DFT results

compound & symmetry & case & experiment & functional & remark & result \\
\hline
BaYIn2 (110) & P4/mmm, no. 123 & 11.0 Å film & - & DFT (LDA) & - & WF 3.28 eV \\
chalcopyrite ZnGeAs2 & - & Fe_Zn, 1 in 8 & undoped ZnGeAs2 (I-42d): band gap = 1.15 eV & hybrid DFT (HSE06) & - & calculated largest energy gap near the Fermi level 0.943 eV; calculated electronic gap between occupied and empty levels 0.943 eV; total magnetization of the cell 4 Bohr magnetons; maximum local spin moment 3.495 Bohr magnetons \\
AgCu (001) & Cmmm, no. 65 & 9.6 Å film & - & DFT (LDA) & doubtful: it includes the strain energy of another functional's geometry & specific surface energy 1.86 J/m^2 \\
Ni3AuSn6 (11-20) & R-3m, no. 166 & 4.3 Å film & - & r²SCAN+rVV10 & - & specific surface energy 1.01 J/m^2 \\
Ba2ZnSi2O7 & C2/c, no. 15 & Cl_O (site 4 of 4), 1 in 14 & - & r²SCAN-L & doubtful: it includes the strain energy of another functional's geometry & energy of substitution 4.72 eV \\
Ba2MgF6 & I4/mmm & - & - & optPBE-vdW & doubtful & harmonic average of the effective mass of holes over crystal directions 2.557 m0 \\
monazite-type CaSeO4 & P2_1/c, no. 14 & N_O (site 4 of 4), 1 in 16 & - & r²SCAN+D3(BJ) & - & energy of substitution 4.73 eV \\
Ti4Co7Ge3Si3 & R3m & Cu substituting for Co (12-fold site), 1 in 14 & - & r²SCAN+rVV10 & - & energy of substitution 0.91 eV \\
NbO2 & Pnma, no. 62 & - & - & hybrid DFT (HSE06) & - & DOS within ~0.4 eV of EF 0.220 states/eV per atom \\
Rh3InPbS2 & R-3m, no. 166 & neutral Rh_S, 28-atom cell & - & hybrid DFT (HSE06) & - & DOS within ~0.4 eV of EF 0.211 states/eV per atom \\
Hf4AuZnN2 (11-20) & P-6m2, no. 187 & 6.4 Å film & - & r²SCAN+SOC & - & WF 3.38 eV \\
TiNb2C & P63/mmc & - & - & hybrid DFT (HSE06) & doubtful: it includes the strain energy of another functional's geometry & formation energy -0.38 eV atom⁻¹ \\
PtAg3Zn4 (110) & P4/mmm, no. 123 & 10.2 Å film & - & DFT (PBEsol) & - & specific surface energy 1.28 J/m^2 \\
TiNbSi4 & C2/m & (001) surface, 14.3 Å film & - & MS-PBEl & doubtful: it includes the strain energy of another functional's geometry & specific surface energy 1.57 J/m^2 \\
stishovite (SiO2) & P4_2/mnm, no. 136 & Pb_Si, 1 in 16 & - & hybrid DFT (HSE06) & - & energy of substitution 9.30 eV \\
Cu4Al3GaTe8 & C2, no. 5 & - & - & DFT (PBEsol) & - & me* 0.11 m0 \\
Pb4SSe2Te & Cmmm, no. 65 & P_Se, 1 in 8 & - & DFT (LDA) & doubtful: it includes the strain energy of another functional's geometry & energy of substitution 1.61 eV \\
Ga3Al5N4P4 & Pm, no. 6 & - & - & DFT (r2SCAN) & - & calculated electronic gap between occupied and empty levels 0.151 eV \\
KMnVF6 (11-20) & P312, no. 149 & 5.5 Å film & - & DFT (PBEsol) & - & CBM depth below vacuum 2.99 eV \\
Rb2KTcO4 & I-4, no. 82 & - & - & DFT (PBEsol) & - & shear modulus (VRH average) 11.64 GPa; Hill Young's modulus EH 31.05 GPa; elastic stiffness c11 74.85 GPa; elastic stiffness c12 25.30 GPa; elastic stiffness c13 22.80 GPa \\
Sc2AsSb & P4/mmm & - & - & rMS-RPBEl & doubtful: it includes the strain energy of another functional's geometry & formation energy -1.13 eV atom⁻¹ \\
Fe3Co5Pd2 & P3m1 & - & - & DFT (PBEsol) & - & DOS within ~0.4 eV of EF 1.261 states/eV per atom; spin polarization near the Fermi level -44.70 %; maximum local spin moment 2.665 Bohr magnetons \\
BaCoSO & P2_1/m, no. 11 & - & BaCoSO (orthorhombic, BaZnSO type, Cmcm): ordered moment = 2.75 μB (for Co, neutron powder diffraction) & DFT (r2SCAN) & - & maximum local spin moment 2.271 Bohr magnetons \\
LaScNi10 & Pmmm, no. 47 & neutral V_Ni (site 2 of 5), 24-atom cell & - & DFT (r2SCAN) & - & DOS within ~0.4 eV of EF 0.903 states/eV per atom; spin polarization near the Fermi level -50.24 %; total magnetization of the cell 6.986 Bohr magnetons; maximum local spin moment 0.593 Bohr magnetons \\
Zr2TiSn2Se10 & C2/m, no. 12 & - & - & rVV10 & - & formation energy -0.83 eV atom⁻¹ \\
VIr2 & I4_1/amd, no. 141 & - & - & DFT (r2SCAN) & doubtful: it includes the strain energy of another functional's geometry & formation energy -0.54 eV atom⁻¹ \\
Mn8N (111) & Fm-3m, no. 225 & 8.2 Å film & - & DFT (PBEsol) & doubtful & DOS within ~0.2 eV of EF 0.932 states/eV per atom; spin polarization near the Fermi level -28.39 %; maximum local spin moment 2.815 Bohr magnetons \\
Y2NiZnO6 & R-3 & - & - & DFT (PBEsol) & - & bulk modulus B 161 GPa \\
In4PAs3 & Cm, no. 8 & - & - & SevenNet-0 (machine-learned potential) & - & formation energy -0.22 eV atom⁻¹ \\
Y5Ge4 & C2/m, no. 12 & - & - & optB88-vdW & - & calculated band gap 0.00 eV \\
Fe6CoGe & P4/mmm, no. 123 & Al_Co, 1 in 4 & - & MACE-MPA-0 (machine-learned potential) & - & energy of substitution -0.95 eV \\
Ag2Te3Mo3O16 & C2, no. 5 & neutral Te_i, 24-atom cell & - & DFT (PBEsol) & - & total magnetization of the cell 4 Bohr magnetons \\